Computed values

Formula; Symmetry; Case; Method; Calculated VBM–CBM gap [eV]; expt.
Ga2AlN3; P63mc; -1% biaxial strain in the (10-10) plane; HSE06@PBE; 3.9; Ga2AlN3 (alloy, P63mc): band gap = 4.09 eV (film, photoluminescence peak)
InGaO3; C2/m; -; HSE06@PBE; 3.0; band gap = 3.3 eV (β-Ga2O3 type, approximate)
Ni2Zn2SbAs; P4mm; -; PBE; 0.0; -
Ti3Al; P63/mmc; +1.2% shear, axes [0001] and [1-100]; r2SCAN+rVV10; 0.0; unstrained Ti3Al (P63/mmc): band gap = 0 eV (metallic, no gap)